DFT results

NbO4W [Cm] / PBE+D3(BJ) / lattice constant a: 9.973 Å / lattice constant b: 2.890 Å / lattice constant c: 5.028 Å / density: 7.928 g/cm³ / mean distance to the nearest neighbour: 2.034 Å / β of the conventional cell: 99.90 °
Ge5Si7 [Cm], Al at the Si position (Al_Si) (site 2 of 7), doped with 7.14% aluminum / DFT-PBEsol / lattice constant a: 13.03 Å / lattice constant b: 3.907 Å / lattice constant c: 11.18 Å / mean distance from the doped site to its 4 nearest neighbours: 2.452 Å / change in volume per atom: 0.937 %
antifluorite GeMg2 [Fm-3m], In at the Ge position (In_Ge), substitution level 1/16 / DFT-r2SCAN / lattice constant a: 6.382 Å / mean distance from the doped site to its 8 nearest neighbours: 2.809 Å / change in volume per atom: 1.335 %
As2In4PSb [Amm2] / DFT-PBE / lattice constant a: 4.413 Å / lattice constant b: 8.854 Å / lattice constant c: 12.48 Å
Al2PAs [P3m1] / DFT-PBE / lattice constant a: 3.967 Å / lattice constant c: 6.519 Å / density: 2.988 g/cm³ / mean distance to the nearest neighbour: 2.414 Å / shortest distance between two atoms: 2.396 Å
LaRu2Si2 [I4/mmm], Au at the Ru position (Au_Ru), substitution level 1/10 / DFT-PBE / lattice constant a: 4.221 Å / lattice constant c: 10.11 Å / mean distance from the doped site to its 4 nearest neighbours: 2.536 Å / change in volume per atom: 0.409 %
Ga2AlP2As [P3m1], C substituting for As, 1 in 4 / DFT-r2SCAN / lattice constant a: 3.841 Å / lattice constant c: 9.433 Å / mean distance from the doped site to its 4 nearest neighbours: 2.022 Å / change in volume per atom: -5.036 %
S8Sn3Zr [R-3m], Ga at the Sn position (Ga_Sn), doped with 16.7% gallium / DFT-PBEsol / lattice constant a: 7.182 Å / lattice constant c: 18.03 Å / mean distance from the doped site to its 6 nearest neighbours: 2.487 Å / change in volume per atom: -2.358 %
HfSnO4 [P-4m2] / DFT-PBEsol / lattice constant a: 3.558 Å / lattice constant c: 5.298 Å / density: 8.940 g/cm³ / mean distance to the nearest neighbour: 2.038 Å / mean distance from Sn to its 4 nearest neighbours: 2.047 Å
Ge2N4Si [Pm], Al at the Ge position (Al_Ge) (site 3 of 4), substitution level 1/12 / DFT-PBE / lattice constant a: 7.973 Å / lattice constant b: 3.043 Å / lattice constant c: 7.997 Å / mean distance from the doped site to its 4 nearest neighbours: 1.860 Å / change in volume per atom: 0.144 %
Sn3Se2Te [P-3m1], Cl substituting for Te, 1 in 4 / DFT-PBEsol / lattice constant a: 4.265 Å / mean distance from the doped site to its 6 nearest neighbours: 3.113 Å / change in volume per atom: 0.036 %
HfSe4Sn, two-dimensional crystal / DFT-PBEsol / lattice constant a: 3.729 Å / lattice constant b: 6.614 Å / mean distance to the nearest neighbour: 2.674 Å / height between the outermost atoms: 3.171 Å / mean distance from Se to its 3 nearest neighbours: 2.693 Å
WMoSe3Te [P3m1] / r2SCAN+D3(BJ) / lattice constant a: 3.357 Å / lattice constant c: 26.64 Å
CaPd2Si2 [I4/mmm] / DFT-PBEsol / lattice constant a: 4.160 Å / lattice constant c: 9.863 Å / density: 6.015 g/cm³ / mean distance to the nearest neighbour: 2.563 Å / shortest distance between two atoms: 2.382 Å; vs experiment: a = 4.22, c = 9.77 Å
F3RbV [Pm-3m], Sn at the vanadium position (Sn_V), substitution level 1/8 / DFT-PBEsol / lattice constant a: 4.220 Å / mean distance from the doped site to its 6 nearest neighbours: 2.241 Å / change in volume per atom: 5.258 %
GeSb2Se2Te2 [R3m] / rev-vdW-DF2 / lattice constant a: 4.169 Å / lattice constant c: 38.61 Å
Hf2S2SeTe [Pm] / PBE+D3(BJ) / lattice constant a: 6.135 Å / lattice constant b: 3.696 Å / lattice constant c: 6.414 Å / density: 7.168 g/cm³ / mean distance to the nearest neighbour: 2.614 Å / β of the conventional cell: 90.19 °
TaVC2 [R-3m], Ti substituting for Ta, 1 in 7 / DFT-PBEsol / lattice constant a: 3.037 Å / lattice constant c: 14.74 Å / mean distance from the doped site to its 6 nearest neighbours: 2.158 Å / change in volume per atom: -0.824 %
Ge3O9Sb2, two-dimensional crystal / DFT-r2SCAN / lattice constant a: 7.243 Å / lattice constant b: 7.247 Å / height between the outermost atoms: 4.810 Å
L12 Al3Y [Pm-3m] / DFT-r2SCAN / lattice constant a: 4.242 Å
AlAs2Ga2P [P3m1] / DFT-PBE / lattice constant a: 4.006 Å / lattice constant c: 9.793 Å
R8 Ge, Si at a substitutional site (Si_Ge) (site 1 of 2), substitution level 1/32 / DFT-PBEsol / lattice constant a: 9.840 Å / lattice constant c: 5.862 Å / mean distance from the doped site to its 4 nearest neighbours: 2.442 Å / change in volume per atom: -0.501 %
GeSi3 [Pmm2] / DFT-PBEsol / lattice constant a: 3.884 Å / lattice constant b: 11.65 Å / lattice constant c: 5.477 Å
CGeSn2 [Pmn2_1], N at the C position (N_C), substitution level 1/8 / DFT-PBEsol / lattice constant a: 3.933 Å / lattice constant b: 7.979 Å / lattice constant c: 5.461 Å / mean distance from the doped site to its 4 nearest neighbours: 2.262 Å / change in volume per atom: 0.166 %
AlB2-type NbB2 [P6/mmm] / DFT-PBEsol / lattice constant a: 3.095 Å / lattice constant c: 3.289 Å; vs experiment: a = 3.085, c = 3.311 Å (C32, B-rich)
GeSb2Te4, Mg at the Sb position (Mg_Sb) (site 1 of 2) in a sheet, substitution level 1/8 / DFT-r2SCAN / lattice constant a: 4.227 Å / height between the outermost atoms: 11.10 Å / mean distance from the doped site to its 6 nearest neighbours: 2.984 Å / change in area per atom: -0.813 %
GeO3Zn ilmenite, B at the Ge position (B_Ge), doped with 25% boron / DFT-PBE / lattice constant a: 4.963 Å / lattice constant c: 14.27 Å / mean distance from the doped site to its 6 nearest neighbours: 2.104 Å / change in volume per atom: -1.948 %
tetragonal H2Hf / DFT-PBEsol / lattice constant a: 3.469 Å / lattice constant c: 4.234 Å / density: 11.76 g/cm³ / mean distance to the nearest neighbour: 2.032 Å / shortest distance between two atoms: 2.032 Å; vs experiment: a = 4.882 Å (tetragonal, 298 K, face-centred tetragonal cell), density = 11.4 g/cm³ (tetragonal, 298 K)
CaRhO3 [Cmcm], N substituting for O (4-fold site), 16.7% N / DFT-r2SCAN / lattice constant a: 3.126 Å / lattice constant b: 9.829 Å / lattice constant c: 7.268 Å / mean distance from the doped site to its 2 nearest neighbours: 1.818 Å / change in volume per atom: 0.157 %
NaO4Pd3 [Pm-3n], Hf at the Na position (Hf_Na), substitution level 1/4 / DFT-PBE / lattice constant a: 5.766 Å / mean distance from the doped site to its 8 nearest neighbours: 2.263 Å / change in volume per atom: 2.028 %
IMgScSe2 [I-4m2], Mn at the Sc position (Mn_Sc), substitution level 1/5 / DFT-r2SCAN / lattice constant a: 4.294 Å / lattice constant c: 15.88 Å / mean distance from the doped site to its 4 nearest neighbours: 2.490 Å / change in volume per atom: -1.304 %
O2Ti [P3_121] / DFT-PBE / lattice constant a: 5.749 Å / lattice constant c: 6.317 Å